Computed values

Crystal & Space group & experimental value & Functional & Volume [Å3/atom] \\
\hline
MoNiCu2 & P4mm & - & r2SCAN+rVV10 & 12.1 \\
SrPdSe2 & Cmcm & - & SevenNet-0 (machine-learned potential) & 26.2 \\
orthorhombic rhodium zinc boride Rh$_{6}$Zn$_{5}$B & Immm & - & DFT-r2SCAN & 12.7 \\
In2Ga2Se3Te & Pm & - & r2SCAN+D3(BJ)-ATM & 28.7 \\
hexagonal Al$_{3}$NiCuIrY$_{3}$ & P-6 & - & DFT-r2SCAN & 19.0 \\
trigonal Sr$_{6}$NiPt intermetallic & P312 & - & r2SCAN+rVV10 & 41.0 \\
hexagonal lead selenide & P6$_{3}$/mmc & PbSe (Fm-3m): volume 28.45 Å³/atom (120 K, diffraction) & DFT-HSE06 & 29.8 \\
cubic TaMnCoGa intermetallic & F-43m & - & DFT-r2SCAN & 12.8 \\
orthorhombic lithium vanadium fluoride LiVF$_{4}$ & Cmmm & - & SevenNet-l3i5 (machine-learned potential) & 11.6 \\
orthorhombic TiTaPtAl$_{3}$ intermetallic & Amm2 & - & DFT-r2SCAN & 15.6 \\
tetragonal RhPd$_{8}$ intermetallic & I4/mmm & - & SevenNet-l3i5 (machine-learned potential) & 15.3 \\
trigonal barium strontium cadmium nitride Ba$_{2}$SrCd$_{6}$N$_{6}$ & P-31m & - & N12 & 17.3 \\